{"formula": "tin platinum sulfide SnPtS4", "sg": "C2/m", "xc": "PBE+D3(BJ)", "lattice constant a [Å]": 12.45, "b [Å]": 3.616, "c-axis length [Å]": 6.257, "theoretical density [g/cc]": 6.000, "average nearest-neighbor distance [Å]": 2.429, "conventional unit cell angle β [deg]": 119.7}
{"formula": "strontium palladium zinc silicide SrPdZnSi2", "sg": "I-4m2", "xc": "PBE", "lattice constant a [Å]": 4.265, "c-axis length [Å]": 10.35}
{"formula": "TaNbC2", "sg": "R-3m", "xc": "r²SCAN", "lattice constant a [Å]": 3.163, "c-axis length [Å]": 15.52}
{"formula": "2H-VS2", "xc": "PBE+D3(BJ)", "lattice constant a [Å]": 3.144, "c-axis length [Å]": 11.56, "theoretical density [g/cc]": 3.862, "average nearest-neighbor distance [Å]": 2.345, "avg. interlayer spacing [Å]": 5.780}
{"formula": "bcc Li", "xc": "PBE", "lattice constant a [Å]": 3.430, "measured": "a = 3.5 Å (bcc, 298 K)"}
{"formula": "GaAlNP", "sg": "R3m", "xc": "PBE", "lattice constant a [Å]": 3.548, "c-axis length [Å]": 17.55}
{"formula": "monoclinic AlNbO4", "sg": "C2/m", "xc": "PBE", "lattice constant a [Å]": 12.25, "b [Å]": 3.793, "c-axis length [Å]": 6.537, "measured": "a = 12.156, b = 3.735, c = 6.489 Å (X-ray powder diffraction, on the paper's own axes)"}
{"formula": "intermetallic Cu2Al3", "case": "(010) slab, about 9 Å thick ({331} on the underlying cubic axes)", "xc": "PBEsol", "lattice constant a [Å]": 2.801, "b [Å]": 11.29, "average nearest-neighbor distance [Å]": 2.508, "distance between the outermost atomic planes [Å]": 7.883}
{"formula": "lithium gallium oxide LiGaO2", "sg": "Pna21", "case": "Mn substitutional on Li, 1 in 8", "xc": "r²SCAN", "lattice constant a [Å]": 5.465, "b [Å]": 6.423, "c-axis length [Å]": 5.077, "average distance from the dopant site to its 4 nearest neighbors [Å]": 2.056, "relative change in volume per atom [%]": 3.462}
{"formula": "ThReB4", "sg": "Cmmm", "case": "Fe substituting for Re, 1 in 4", "xc": "r²SCAN", "lattice constant a [Å]": 7.460, "b [Å]": 9.568, "c-axis length [Å]": 3.725, "average distance from the dopant site to its 11 nearest neighbors [Å]": 2.432, "relative change in volume per atom [%]": -0.664}
{"formula": "IrPtSi2", "sg": "Pmn21", "case": "Ru substituting for Ir, 25% Ru", "xc": "r²SCAN", "lattice constant a [Å]": 3.473, "b [Å]": 5.467, "c-axis length [Å]": 6.116, "average distance from the dopant site to its 10 nearest neighbors [Å]": 2.638, "relative change in volume per atom [%]": -0.547}
{"formula": "Sb4S4BrI3", "sg": "Pm", "case": "As substituting for S (site 3 of 4), 1 in 8", "xc": "PBE+D3(BJ)", "lattice constant a [Å]": 8.432, "b [Å]": 4.008, "c-axis length [Å]": 10.09, "average distance from the dopant site to its 3 nearest neighbors [Å]": 2.739, "relative change in volume per atom [%]": 0.726}